Calculated properties

Calculations on Bi2SiO5 (space group Cmc21) with r²SCAN yield a static εr of 34.6. Experiment gives it a static permittivity of 30 (orthorhombic).
With rVV10, we obtain for HgPtCl₆ (space group C2/m) a harmonic mean of the directional hole effective masses of 1.902 mₑ, an arithmetic mean of the Voigt and Reuss shear moduli of 8.48 GPa, a Hill Young's modulus EH of 22.88 GPa and a Poisson's ratio (Hill) of 0.350.
Calculations on Ti3TaC (space group Pm-3m) with N12 (remark: without LO-TO splitting) yield a highest Γ-point phonon frequency of 632 1/cm.
Calculations on ordered PrZnAl₂Si₀.₅Ge₀.₅ (space group Amm2) with PET-OMat-S (machine-learned potential) (remark: without LO-TO splitting) yield a highest Γ-point phonon frequency of 327 1/cm.
With PET-MAD-S 1.6+D3(BJ) (machine-learned potential), we obtain for Ba5V4O15 (space group P-3m1) an elastic modulus C44 of 36.46 GPa, a Poisson's ratio (Hill) of 0.351, an aggregate compressional wave velocity VP of 5.270 km s⁻¹, a transverse acoustic velocity vT in polycrystalline form of 2.526 km s⁻¹ and a ΘD (elastic) of 360.0 K.
Calculations on Ga₂TaBiO₈ (space group Cmmm) with SevenNet-l3i5 (machine-learned potential) yield an arithmetic mean of the Voigt and Reuss shear moduli of 74.07 GPa, a Hill Young's modulus EH of 193.8 GPa, a Poisson's ratio (Hill) of 0.308, an aggregate compressional wave velocity VP of 5.881 km s⁻¹, a transverse acoustic velocity vT in polycrystalline form of 3.096 km s⁻¹ and a ΘD (elastic) of 453.1 K.
With GGA-PBEsol, we obtain for L12 CrNi₃ (space group Pm3̄m) (remark: without LO-TO splitting) a highest Γ-point phonon frequency of 288 1/cm.
Calculations on L12 Ni3Ge (space group Pm-3m) (-3% biaxial strain in the (111) plane) with r²SCAN (remark: without LO-TO splitting) yield a highest Γ-point phonon frequency of 342 1/cm.
Calculations on V8Se3S (space group I4mm) with optB88-vdW (remark: doubtful: it includes the strain energy of another functional's geometry) yield an E_mix (ref. V₂S and V₂Se, both P4/nmm) of -0.539 meV per atom.
With vdW-DF2, we obtain for CaCu₂Ga₃ (space group P6/mmm) a DOS within ~0.2 eV of EF of 0.344 states/eV per atom.
Calculations on Ca₃In₂Sn (space group Cmmm) with HSE yield a heat of formation of -0.54 eV atom⁻¹.
Calculations on Hf6NiGe2 (space group P-62m) with HSE yield an elastic modulus C33 of 165.1 GPa, an elastic modulus C44 of 102.9 GPa, a Poisson's ratio (Hill) of 0.270, an aggregate compressional wave velocity VP of 4.401 km s⁻¹, a transverse acoustic velocity vT in polycrystalline form of 2.469 km s⁻¹ and a ΘD (elastic) of 306.1 K.
Calculations on HfZr2GeO8 (space group Cmm2) (on the lattice of HfTi2GeO8) with r²SCAN (remark: without LO-TO splitting) yield a highest Γ-point phonon frequency of 929 1/cm.
With r²SCAN+rVV10, we obtain for Mg₃Rh₂Ni (space group Cmmm) an atomic volume of 14.3 Å3/atom.
Calculations on CaSc₂ZrO₆ (space group R3̄) with GGA-PBEsol yield a D_calc of 3.982 g/cm^3, a mean nearest-neighbor separation of 2.067 angstrom, an a-axis length of 5.533 angstrom, a lattice parameter c of 14.97 angstrom and an avg. NN distance at the Sc site (3 neighbors) of 2.030 angstrom.
With PBEsol on HSE06 bands + spin-orbit coupling, we obtain for 3R-indium(II) selenide (+2.4% (0001) biaxial strain) a μn (directional avg., T = 300 K) of 1272 cm2/V·s, an average in-plane electron mobility at 300 K (strain plane) of 999.7 cm2/V·s, a mobility of electrons along the normal to the strained plane at T = 300 K of 1815 cm2/V·s, an isotropically averaged hole mobility (T = 300 K) of 202.0 cm2/V·s, a 300 K average hole mobility in the plane of the applied strain of 69.14 cm2/V·s and a μp normal to the strained plane at 300 K of 467.6 cm2/V·s. As measured, InSe (R3m) has an electron mobility of 1390 cm²/(V s) (3.2e+14 carriers per cm³, in the basal plane, 295 K, Hall mobility, Hall effect). As measured, unstrained InSe (phase not stated) has a hole mobility of 5 cm²/(V s).
With HSE12s, we obtain for Ag2CdSnS4 (space group Pm) (+1.5% uniaxial strain along [100]) a theoretical minimum direct energy gap of 0.522 eV.
Calculations on ordered Sr₀.₅Ca₀.₅AuGa (space group P3̄m1) with GGA-PBEsol yield a heat of formation of -0.69 eV atom⁻¹.
With r²SCAN, we obtain for Mn₄PtNi (space group Cmmm) (remark: doubtful: it relaxed to a cell whose proportions differ from the given one's by over 8%; without LO-TO splitting) a highest Γ-point phonon frequency of 238 1/cm.
With r²SCAN, we obtain for Cs₂SrMg₂S₄ (space group C2/m) an atomic volume of 29.9 Å3/atom.
Calculations on ordered Sc₀.₇₅In₀.₂₅N (space group C2/m) with GGA-PBEsol (remark: without LO-TO splitting) yield a highest Γ-point phonon frequency of 612 1/cm.
Calculations on CrNi4 (space group I4/m) with OFR2 yield an atomic volume of 10.4 Å3/atom.
Calculations on TaRhCo₄ (space group F4̄3m) with r²SCAN (remark: doubtful) yield a bulk modulus B of 233 GPa.
Calculations on Sr₂Ge (distrontium germanide) (space group Fm3̄m) with GGA-PBEsol yield an atomic volume of 36.2 Å3/atom. In the lab, Sr2Ge (Pnma) shows a volume of 33.67 Å³/atom (diffraction).